{"formula": "PbGe7", "sg": "Pmm2", "xc": "PET-MAD-S 1.6 (machine-learned potential)", "mean atomic volume [Å³/atom]": 25}
{"formula": "Rb2WI6", "sg": "Fm-3m, cubic", "xc": "rev-vdW-DF2", "mean atomic volume [Å³/atom]": 39}
{"formula": "MgLa2BiO6", "sg": "R-3, rhombohedral", "xc": "r2SCAN+rVV10", "mean atomic volume [Å³/atom]": 14}
{"formula": "SiC (silicon carbide)", "sg": "P-6m2, hexagonal", "xc": "DFT (LDA)", "mean atomic volume [Å³/atom]": 9, "measured": "SiC (R3m): volume 10.35 Å³/atom (diffraction)"}
{"formula": "SnPbSi6", "sg": "R3m, rhombohedral", "xc": "DFT (LDA)", "mean atomic volume [Å³/atom]": 23}
{"formula": "SnO (tin monoxide)", "sg": "Cmc2_1, orthorhombic", "xc": "rev-vdW-DF2", "mean atomic volume [Å³/atom]": 18, "measured": "volume 19.88 Å³/atom (diffraction)"}
{"formula": "MoFe2B4", "sg": "Immm", "case": "-0.75% uniaxial strain along [001]", "xc": "DFT-PBEsol", "mean atomic volume [Å³/atom]": 8, "measured": "unstrained MoFe2B4 (Immm): volume 8.47 Å³/atom (diffraction)"}
{"formula": "AlN", "sg": "Fm-3m", "xc": "DFT-r2SCAN", "mean atomic volume [Å³/atom]": 8, "measured": "AlN (P63mc): volume 10.43 Å³/atom (diffraction)"}
{"formula": "TiNiSi4", "sg": "F222, orthorhombic", "xc": "SevenNet-l3i5 (machine-learned potential)", "remark": "doubtful: it relaxed to a cell whose proportions differ from the given one's by over 8%", "mean atomic volume [Å³/atom]": 13}
{"formula": "Co3PdTe4", "sg": "P2/m, monoclinic", "xc": "DFT-PBE", "remark": "doubtful", "mean atomic volume [Å³/atom]": 19}
{"formula": "cubic lead scandium tantalate", "xc": "PW91", "mean atomic volume [Å³/atom]": 14}
{"formula": "Mg2SSe", "sg": "P3m1", "xc": "PBE+D3(BJ)", "mean atomic volume [Å³/atom]": 25}